Calculated properties

Calculations on SnSi (space group #119) with PBEsol yield a D(E) averaged from about 0.4 eV below to about 0.4 eV above E_F of 0.425 states/eV per atom. Calculations on the beta-platinum(II) iodide (001) surface (space group #14) (13.4 Å thick film) with PBEsol yield an E_surf of 0.46 J/m2. With rev-vdW-DF2, we obtain for triarsenic acid (space group #2) a calculated max. energy gap near E_F of 3.068 eV and a calculated energy separation between the highest filled and lowest empty states of 3.068 eV. Calculations on the point defect Se_{Te} (next to 2 Bi and 1 Sb) in a sheet of BiSbTe3 (site fraction 1/12) with HSE06@PBE (remark: doubtful) yield an ionisation energy of 5.52 eV. With r2SCAN, we obtain for the cobalt (110) surface (space group #225) (8.7 Å thick film) a work function Φ of 4.56 eV. Measurements on Co (fcc, Fm-3m) find a work function of 5 eV. With PET-OMat-S (machine-learned potential), we obtain for the Al5P2As3 (100) surface (space group #119) (4.0 Å thick film) an E_surf of 0.62 J/m2. Calculations on the SrCu2O3 (100) surface (space group #65) (7.8 Å thick film) with WC yield an ionisation energy of 4.21 eV. With PBE, we obtain for t-zirconia (remark: doubtful: it includes the strain energy of another functional's geometry) a ΔE_f of -3.41 eV atom⁻¹. In the lab, ZrO2 (P21/c) shows a formation enthalpy of -1101 kJ/mol, or -3.802 eV per atom (at 298.15 K). Calculations on the (11-20) surface of TaRu (space group R-3m) (5.8 Å film) with PBEsol yield an E_surf of 2.53 J/m2. Calculations on a (001)-oriented film of TiCu2 (slab thickness of about 9 Å, indexed in the ordered cell, Cu atoms nearest the surface replaced with Ru) with LDA yield a D(E) averaged from about 0.2 eV below to about 0.2 eV above E_F of 0.802 states/eV per atom. Calculations on the TiMo (010) surface (space group #65) (18.4 Å thick film) with r2SCAN (remark: doubtful: it includes the strain energy of another functional's geometry) yield an E_surf of 2.35 J/m2. With r2SCAN, we obtain for the TiGeSi (100) surface (space group #15) (4.2 Å thick film) a work function Φ of 4.69 eV. Calculations on a sheet of InSb3Se4TeS with SCAN yield a calculated electronic band gap of 0.66 eV. Calculations on the point defect Va_{O}^{×} (site 8 of 8) in HfTi2VO8 (space group #6) (supercell size: 24 atoms) with PBEsol+U yield a net spin magnetization integrated over the cell of 2.001 μ_B and a highest spin magnetic moment among all atomic sites of 1.001 μ_B. With r2SCAN, we obtain for the (110) surface of WMo2 (space group I4/mmm) (8.9 Å film) a mean nearest-neighbour distance of 2.662 angstrom, a vertical distance between the film's topmost and bottommost nuclei of 6.575 angstrom and a shortest interatomic contact of 2.651 angstrom. With LDA, we obtain for ZnSnN2 (space group P-6m2) a D(E) averaged from about 0.4 eV below to about 0.4 eV above E_F of 0.138 states/eV per atom.